## Ta2O5 in Cmmm, +1% biaxial strain in the (001) plane
DFT (PBEsol) results
average volume per atom: 14.1 Å3/atom
expt.: unstrained Ta2O5 (Pmmm): volume 12.73 Å³/atom (diffraction)

## SrLa2TiO6 in C2/m
MACE-MPA-0 (machine-learned potential) results
average volume per atom: 14.9 Å3/atom

## Sr2BeAs2 in Cmc21
r2SCAN meta-GGA results
average volume per atom: 26.7 Å3/atom

## τ-MnAl in P4/mmm, uniaxial strain ∥ [100]: +1%
r²SCAN+rVV10 results
average volume per atom: 13.4 Å3/atom

## tetragonal Nb10CrRe in I4/mmm
MACE-MPA-0 (machine-learned potential) results
average volume per atom: 17.4 Å3/atom

## Sc6O in P-31m
AM05 results
average volume per atom: 20.3 Å3/atom

## rock-salt TiC in Fm-3m, uniaxial strain ∥ [001]: +1.5%
MEAM (force field) results
average volume per atom: 10.9 Å3/atom
expt.: unstrained TiC (Fm-3m): volume 10.13 Å³/atom (diffraction)

## orthorhombic AgAuCuZn in Pmmm
DFT (PBEsol) results
average volume per atom: 14.6 Å3/atom

## AsSeCl in C2/m
rVV10 results
average volume per atom: 25.3 Å3/atom

## BeHg3Te2S2 in Cmm2
PET-OMat-S (machine-learned potential) results
average volume per atom: 28.0 Å3/atom

## cubic WS3 in Im-3
PET-OMAD-S (machine-learned potential) results
average volume per atom: 18.5 Å3/atom

## Mg2SnSiN4 in I-42m
PET-OMAD-S (machine-learned potential) results
average volume per atom: 12.1 Å3/atom

## monoclinic Li2CdSiSe2STe in Cm, +0.8% (001) biaxial strain
SevenNet-l3i5 (machine-learned potential) results
average volume per atom: 25.3 Å3/atom

## orthorhombic CuSb2 in Pnnm
SevenNet-0 (machine-learned potential) results
remark: doubtful: it relaxed to a cell whose proportions differ from the given one's by over 8%
average volume per atom: 23.1 Å3/atom

## Ti3Pt3Sn2Si in P3m1
SCAN+rVV10 results
average volume per atom: 18.3 Å3/atom

## V3Si in Pm-3m
AM05 results
average volume per atom: 12.7 Å3/atom
expt.: V3Si (Pm-3n): volume 13.03 Å³/atom (diffraction)

## tetragonal CaMgZn2Al in I-4m2
r2SCAN meta-GGA results
average volume per atom: 20.6 Å3/atom

## Zr2RuHg in P4/mmm
DFT-LDA results
average volume per atom: 18.2 Å3/atom

## orthorhombic RhPdZnIn in Cmm2
HSEsol results
average volume per atom: 14.9 Å3/atom

## trigonal GaAl2P2As in P3m1, uniaxial strain ∥ [11-20]: +1%
r2SCAN meta-GGA results
average volume per atom: 21.3 Å3/atom

## tetragonal PdBr4 in I4_1md
HSE03 results
average volume per atom: 28.5 Å3/atom

## ScAlN2 in P-3m1
DFT (PBEsol) results
average volume per atom: 9.8 Å3/atom

## MoBr6 in P-31m, at 4.5 GPa
PET-MAD-S 1.6+D3(BJ) (machine-learned potential) results
average volume per atom: 24.5 Å3/atom

## monoclinic AuInTe4 in C2/m, -3% (001) biaxial strain
r2SCAN meta-GGA results
average volume per atom: 29.7 Å3/atom

## orthorhombic Ta5Al in Cmmm
vdW-DF-cx results
average volume per atom: 17.5 Å3/atom

## orthorhombic Rb2PdSe2 in Immm
PET-OMAD-S (machine-learned potential) results
average volume per atom: 28.6 Å3/atom

## Ac3H3I2ClBr3 in Cm
r²SCAN+D3(BJ) results
average volume per atom: 29.8 Å3/atom

## Al3BP3As in Pmm2, +1% biaxial strain in the (001) plane
r2SCAN meta-GGA results
average volume per atom: 18.8 Å3/atom

## monoclinic BaSr5SSe3Te2 in Cm
PET-MAD-S 1.6 (machine-learned potential) results
average volume per atom: 33.3 Å3/atom

## rhombohedral Pt3Cd in R-3m
DFT-LDA results
average volume per atom: 15.5 Å3/atom

## AuAlS2 in I-42d
r2SCAN meta-GGA results
average volume per atom: 20.8 Å3/atom

## hcp Au in P6_3/mmc, uniaxial strain ∥ [11-20]: -0.5%
EAM (force field) results
average volume per atom: 16.8 Å3/atom
expt.: unstrained Au (P63/mmc): volume 17.77 Å³/atom (diffraction)